Computed values

formula	space group	case	theory	remark	volume [Å³/atom]	lab value
PtSe2Te2V	#10	-	PBE+D3(BJ)	-	22.4	-
CoGe2Mn2Ni	#187	-1% biaxial strain in the (0001) plane	DFT-PBEsol	-	11.8	-
Fe9NiPdPt	#38	-3% biaxial strain in the (100) plane	DFT-PBEsol	-	11.7	-
NaTl-type LiZn	-	-	DFT-PBEsol	-	13.8	volume 15.14 Å³/atom (diffraction)
CrO6W	#11	+1% biaxial strain in the (001) plane	rev-vdW-DF2	-	12.3	-
CoPdSi4Ti2	#6	at 3 GPa	PET-OMAD-S (machine-learned potential)	-	13.4	-
Co3GeMoSi3	#146	at 4 GPa	DFT-PBE	-	12.2	-
MnSn3Te4	Pm-3m	-	SevenNet-0 (machine-learned potential)	not the ground state	31.1	-
GePdPt3Si3	#6	-1% uniaxial strain along [010]	DFT-PBEsol	-	15.1	-
O8Ti3Zr	#10	-	rigid-ion Morse (force field)	-	11.0	-
AgZn	#123	-	MACE-MPA-0 (machine-learned potential)	-	16.1	AgZn (Pm-3m): volume 15.72 Å³/atom (diffraction)
epsilon-Cu3Sn	#59	-2.4% biaxial strain in the (001) plane	DFT-PBEsol	-	13.7	unstrained Cu3Sn (Pmmn): volume 14.05 Å³/atom (diffraction)